First-principles data

crystal & symmetry & system & functional & remark & result & measured \\
\hline
ScHfIrCu & F-43m & - & GGA-PBEsol & without LO-TO splitting & highest phonon wavenumber at q = 0 (without LO–TO splitting) 239 1/cm & - \\
RhPt2Al2 & C2/m & - & GGA-PBEsol & - & DOS within ~0.4 eV of EF 0.230 states/eV per atom & - \\
V2Co3Ni & Cmmm & at 10 GPa & PET-OMat-S (machine-learned potential) & without LO-TO splitting & highest phonon wavenumber at q = 0 (without LO–TO splitting) 328 1/cm & - \\
TaRu2Cu & I-4m2 & on the lattice of TaRu2Pt & r²SCAN-L & - & computed VBM–CBM gap 0.00 eV & - \\
BaLaPd6Au4 & Immm & - & GGA-PBEsol & - & compression modulus 130 GPa & - \\
MnZn3Te4 & P-42m & +0.8% biaxial strain in the (110) plane & r²SCAN+rVV10 & - & magnetization M 0.00 μB per atom & - \\
ordered TlI0.5Cl0.5 & Amm2 & +0.5% biaxial strain in the (001) plane & rVV10 & doubtful & distance from thallium to the furthest atom in its first coordination sphere 3.823 angstrom & - \\
CdIn4P4S & R3m & - & PBE0 & - & average volume per atom 25.6 Å3/atom & - \\
PdNi2Sn & P4/mmm & - & GGA-PBEsol & doubtful & resistivity ρ at 300 K 38.0 μΩ-cm & - \\
AuInSn2 & P4/mmm & - & GGA-PBEsol & - & compression modulus 57 GPa & - \\
LaInGe & C2/m & - & optB86b-vdW & - & DOS within ~0.2 eV of EF 0.521 states/eV per atom & - \\
half-Heusler TaFeSb & - & +1.6% biaxial strain in the (111) plane & PBEsol+DMFT & - & largest lasting magnetic moment of any d shell in the paramagnetic regime 0.000 μB; largest unscreened (instantaneous) d-shell local moment 1.653 μB & - \\
Rb2GeF4Br2 & I4/mmm & +2.25% biaxial strain in the (100) plane, other dimensions held & PET-MAD-S 1.6+D3(BJ) (machine-learned potential) & - & E_strain 3.246 meV/atom; mean in-plane stress σ∥ (positive = tensile) 0.888 GPa & - \\
Al4CO4 & Cmc21 & - & DFT-LDA & - & E_f -2.49 eV per atom & formation enthalpy -2303 kJ/mol (powder, 298.15 K, vapour pressure measurements) \\
FePt2Ni & P4/mmm & -2.25% uniaxial strain along [001] & DFT-LDA & - & computed VBM–CBM gap 0.00 eV & - \\
chalcopyrite AgAlSe2 & I-42d & +1% uniaxial strain along [001] & PET-OMat-S (machine-learned potential) & without LO-TO splitting & highest phonon wavenumber at q = 0 (without LO–TO splitting) 341 1/cm & - \\
Zn2GaNO2 & Cmc21 & - & PET-OMat-S (machine-learned potential) & - & wavenumber of the lowest-lying optical phonon at the Brillouin zone centre (negative if imaginary) 99.80 1/cm; directionally averaged lattice thermal conductivity κL at room temperature 30.38 W/(m·K); average κL at room temperature (isotopically pure) 32.10 W/(m·K) & - \\
ordered K0.5Li0.5BeP & P-3m1 & - & mBEEF & doubtful & hole effective mass (harmonic mean over directions) 0.452 mₑ & - \\
Ca4Au2BiP & P2/m & - & PET-OMat-S (machine-learned potential) & - & Voigt–Reuss–Hill shear modulus 24.91 GPa; VRH Young's modulus 63.31 GPa; Poisson's ratio νH in the Hill approximation 0.271; polycrystalline longitudinal sound velocity 3.494 km s⁻¹; polycrystalline transverse sound velocity 1.959 km s⁻¹; Debye temperature from elastic constants 220.8 K & - \\
AuIn2 & Fm-3m & +1.5% uniaxial strain along [110] & SOGGA11 & without LO-TO splitting & highest phonon wavenumber at q = 0 (without LO–TO splitting) 125 1/cm & - \\
A15 Nb3Ge & Pm-3n & +3% uniaxial strain along [001] & HSE06 hybrid DFT & - & DOS within ~0.2 eV of EF 0.813 states/eV per atom & - \\
ZnTlAlS4 & I-4 & - & PET-OMAD-S (machine-learned potential) & - & E_f -0.66 eV per atom & - \\
VPt & Pm-3m & on the lattice of VRu & HSE06 hybrid DFT & - & maximum spin magnetic moment on a single atom 2.189 μB & - \\
BaPd2Ag4 & I4/mmm & - & HSE06 hybrid DFT & - & DOS within ~0.2 eV of EF 0.228 states/eV per atom; Voigt–Reuss–Hill shear modulus 24.44 GPa; VRH Young's modulus 66.00 GPa; second-order elastic constant C11 98.51 GPa; second-order elastic constant C12 80.66 GPa; second-order elastic constant C13 42.25 GPa & - \\